Calculated properties

DFT (r2SCAN) run on Ti2Rh4NiPd [Cmmm] finished: mean atomic volume = 14 Å³ per atom
DFT (LDA) run on BiSbSe₂Te [P2₁/m], ultrathin sheet, 2-layer-thick film finished: theoretical minimum direct band gap = 0.495 eV; vs measured: bulk BiSbSe2Te (alloy, R-3m): band gap 0.26 eV (5 K, onset of infrared transmittance)
DFT (PBEsol) run on MgMn₂Zn₃Se₆ [P6̄2m] finished: total magnetic moment per atom = 0.8 μB/atom
MACE-MPA-0 (machine-learned potential) run on Pd2AuIn2 [P4/mbm] finished: lowest zone-center optical phonon frequency (negative if imaginary) = 16.47 cm⁻¹
hybrid DFT (HSE06) run on SnGeTe₃ [P3̄1m], ultrathin sheet, 3-layer-thick film finished: N(E) within ~0.2 eV of E_F = 0.294 states/eV per atom
r²SCAN+SOC run on YAu₂Ga₂ [I4/mmm], (100) face, film 4.0 angstroms in thickness finished: N(E) within ~0.2 eV of E_F = 0.579 states/eV per atom
hybrid DFT (HSE06) run on In₃Ga₃As₄Sb₂ [Pm], neutral vacancy on the gallium sublattice (site 3 of 3), supercell size: 24 atoms, reference: pure elements (remark: doubtful: it includes the strain energy of another functional's geometry) finished: defect formation energy = 2.4 eV
hybrid DFT (HSE06) run on CoPtPdNi [I-4m2], (100) surface, 7.5 Å film finished: theoretical bandgap = 0.0 eV
hybrid DFT (HSE06) run on CuGePSe [R3m], neutral vacancy on the germanium sublattice, supercell size: 28 atoms, reference: pure elements (remark: doubtful: it includes the strain energy of another functional's geometry) finished: defect formation energy = 3.1 eV
AM05 run on Sc₅SiS₄ [I4/m] finished: theoretical bandgap = 0.0 eV
MACE-MPA-0 (machine-learned potential) run on LaYSc₈Ni₁₀ [I4/mmm] finished: mean atomic volume = 17 Å³ per atom
DFT (r2SCAN) run on Nb₃Mo₁₃ [Pm3̄m], neutral vacancy on the molybdenum sublattice (site 4 of 4), 32-atom supercell (remark: doubtful) finished: N(E) within ~0.4 eV of E_F = 0.595 states/eV per atom
DFT (LDA) run on La₆In₂N [Fm3̄m], carbon on the nitrogen site, sublattice concentration 1/4 finished: N(E) within ~0.4 eV of E_F = 0.967 states/eV per atom
DFT (PBEsol) run on ZrAgZnSn [Pmmm], tantalum on the zirconium site, sublattice concentration 1/8 finished: N(E) within ~0.4 eV of E_F = 0.355 states/eV per atom
DFT (r2SCAN) run on Hf₂Se₃ [R3̄] finished: theoretical bandgap = 0.0 eV
hybrid DFT (HSE06) run on 2H-ScCuO₂ [P6₃/mmc], tantalum on the scandium site, sublattice concentration 1/8 finished: theoretical largest eigenvalue gap in the neighborhood of the Fermi level = 1.973 eV, theoretical highest occupied to lowest unoccupied eigenvalue gap = 1.973 eV; vs measured: undoped ScCuO2 (phase not stated): optical gap 3.3 eV
DFT (PBEsol) run on Sn [P63/mmc], (0001) surface, 22.7 Å film, hydrogen-capped finished: workfunction = 4.4 eV
PET-MAD-S 1.6+D3(BJ) (machine-learned potential) run on Cs2Tl3IBr4 [Cm] finished: Hill-averaged shear modulus G_H = 3.55 GPa, VRH-averaged elastic modulus E = 9.81 GPa, max. Γ phonon freq. (computed cell) = 100.1 cm⁻¹, alloy formation enthalpy from the C2/m parent compounds Cs₂Tl₃I₅ and Cs₂Tl₃Br₅ = 3.468 meV atom⁻¹, Poisson's ratio (Voigt–Reuss–Hill average) = 0.381, aggregate compressional wave velocity V_P = 1.873 km s⁻¹
DFT (PBEsol) run on Cr₂CoIrC [C2/m] finished: avg. distance from Ir to its 12 NNs = 2.629 Å, avg. distance from Co to its 12 NNs = 2.621 Å
vdW-DF-cx run on SnGeSe2, sheet finished: electron affinity = 3.5 eV
DFT (r2SCAN) run on CrZnSF₅ [P1] finished: maximum local spin moment = 2.540 Bohr magnetons
DFT (PBEsol) run on LuBiO₄ [C2/c], (010) face, film 5.5 angstroms in thickness finished: electron affinity = 6.0 eV
hybrid DFT (HSE06) run on YbHg [Pm3̄m], neutral mercury self-interstitial, 32-atom supercell (remark: doubtful) finished: N(E) within ~0.4 eV of E_F = 0.422 states/eV per atom
optB88-vdW run on Nb₅Cr₄Fe [P4/mmm], (101) face, film 9.0 angstroms in thickness finished: workfunction = 3.5 eV